Crystal & Space group & System & expt. & Method & Remark & Result \\
\hline
cubic MgTiPtCu & F$\bar{4}$3m, no. 216 & cell parameters taken from MgTiPtPd & - & DFT-r2SCAN & - & electrical resistivity at 300 K 44.1 μΩ·cm \\
orthorhombic CaAg$_{4}$P$_{2}$ & Cmmm, no. 65 & - & - & MACE-MPA-0 (machine-learned potential) & - & lowest Γ-point phonon frequency excluding acoustic modes (imaginary reported as negative) 65.53 cm⁻¹ \\
Cs2Rb2Li2BiSb & Pm & - & - & DFT-HSE06 & doubtful: it includes the strain energy of another functional's geometry & mixing energy relative to CsRbLiSb and CsRbLiBi in the P21/m structure 0.264 meV/atom \\
CaGaAlS4 & Cmcm & - & - & DFT-r2SCAN & - & ΔH$_{f}$ -1.45 eV per atom \\
rhombohedral Ca$_{2}$LaNbO$_{6}$ & R3, no. 146 & ε$_{biax}$ = +2% in the (0001) plane & - & MACE-MPA-0 (machine-learned potential) & - & total energy per atom referenced to zero strain 7.990 meV/atom; average in-plane stress (tensile positive) 4.273 GPa \\
rhombohedral ordered Ga$_{0.5}$Al$_{0.5}$N & R3m, no. 160 & ε$_{biax}$ = +1% in the (0001) plane & - & SCAN & - & calculated smallest direct gap 3.070 eV \\
monoclinic SnSbTe$_{3}$ & P2$_{1}$/m, no. 11 & cell parameters taken from GeSbTe$_{3}$ & - & HSE12+SOC & - & calculated bandgap energy 0.00 eV \\
Sc2InAlN4 & Cm & - & - & DFT-PBEsol & - & incompressibility 209 GPa \\
orthorhombic FeB & Cmcm, no. 63 & ε$_{biax}$ = +2.4% in the (001) plane & unstrained FeB (Pnma): volume 8.23 Å³/atom (300 K, diffraction) & r²SCAN+rVV10 & - & V/N 8.3 Å³/atom \\
cubic W$_{6}$AlSi & Pm$\bar{3}$, no. 200 & - & - & SevenNet-0 (machine-learned potential) & without LO-TO splitting & highest phonon wavenumber at q = 0 (without LO–TO splitting) 294 cm⁻¹ \\
orthorhombic NiPd$_{5}$In$_{2}$Sn$_{4}$ & Immm, no. 71 & - & - & DFT-r2SCAN & - & ΔH$_{f}$ -0.45 eV per atom \\
rhombohedral Y$_{3}$InO$_{6}$ & R3, no. 146 & - & Y1.5In0.5O3 (alloy, Ia-3): band gap 4.7 eV (film, UV-vis transmission) & HSEsol & - & calculated bandgap energy 5.30 eV \\
Y3SbTe2 & P-3m1 & - & - & DFT-PBEsol & - & V/N 28.3 Å³/atom \\
BaCaW2O8 & I-4m2 & on the lattice of BaSrW2O8 & - & DFT-PBEsol & without LO-TO splitting & highest phonon wavenumber at q = 0 (without LO–TO splitting) 948 cm⁻¹ \\
tetragonal MnAl$_{2}$Te$_{4}$ & I$\bar{4}$2m, no. 121 & under +1.12% shear between [001] and [110] & - & GW (G0W0 from r²SCAN) & - & calculated bandgap energy 2.44 eV \\
trigonal ordered In$_{1.5}$Al$_{0.5}$AsBi & P3m1, no. 156 & - & - & mBEEF & - & calculated bandgap energy 0.00 eV \\